Computed values

With GGA-PBEsol, we obtain for the (11-20) facet of ilmenite potassium metaantimonate (8.2 Å film) a calculated minimum direct band gap of 2.092 eV.

Calculations on the (10-10) surface of Ge3Si (space group P63mc) (10.4 Å film, hydrogen-capped) with GGA-PBE yield a calculated minimum direct band gap of 0.830 eV.

With r²SCAN, we obtain for the (010) surface of NbVO5 (space group Cm) (5.6 Å film) a calculated minimum direct band gap of 2.162 eV.

Calculations on CdZnSSe (space group No. 160) with HSE06 yield a calculated minimum direct band gap of 2.294 eV. In experiments on Cd0.5Zn0.5S0.5Se0.5 (wurtzite, P63mc), the band gap is 2.45 eV (film, 300 K, optical transmission).

Calculations on the (010) surface of SnGe2SeTe2 (space group Cm) (4.2 Å film) with HSE06@PBE yield a calculated minimum direct band gap of 1.379 eV.

Calculations on ordered GaTe0.5Se0.5 (space group No. 164) with LAK yield a calculated minimum direct band gap of 1.141 eV. When GaTe0.5Se0.5 (alloy, monoclinic, C2/m) is measured, the band gap is 1.8 eV (nanostructure, photoluminescence).

With GGA-PBEsol, we obtain for tetragonal silver indium sulfide a calculated minimum direct band gap of 0.268 eV. Experiment gives it a band gap of 1.87 eV (300 K).

Calculations on a (110)-oriented film of aluminum arsenide (about 14 Å thick, with Sb for the outermost As) with LDA yield a calculated minimum direct band gap of 1.035 eV.